[r²SCAN] PdSn3 (No. 64), under biaxial strain of +1% in the (001) plane: volume = 23.3 Å³ per atom [experiment: unstrained PdSn3 (Cmce): volume 22.45 Å³/atom (diffraction)]
[PBEsol] IrSb (No. 225): volume = 19.4 Å³ per atom